HSE06+D3 predicts that beta-TeO2 has a cell volume per atom of 15.0 Å³/atom. In experiments on TeO2 (Pbca), the volume is 15.36 Å³/atom (diffraction).

r2SCAN predicts that K5Na3Ta3Nb5O24 (P1) has a cell volume per atom of 12.7 Å³/atom.

r²SCAN+rVV10 gives SbTeSe4 (No. 10) a cell volume per atom of 27.0 Å³/atom.

r²SCAN+rVV10 predicts that K2Bi8Se13 (C2/m) has a cell volume per atom of 29.9 Å³/atom.

HSEsol predicts that Sc7In8TiSe16 (scandium indium titanium selenide) (No. 12) has a cell volume per atom of 24.5 Å³/atom.

r²SCANh predicts that AcTe (Fm-3m) has a cell volume per atom of 37.5 Å³/atom.

r²SCAN+rVV10 gives Tl4Nb4O13 (thallium niobium oxide) (No. 216) a cell volume per atom of 14.2 Å³/atom.

r2SCAN predicts that MgS2O7 (No. 19) has a cell volume per atom of 13.2 Å³/atom.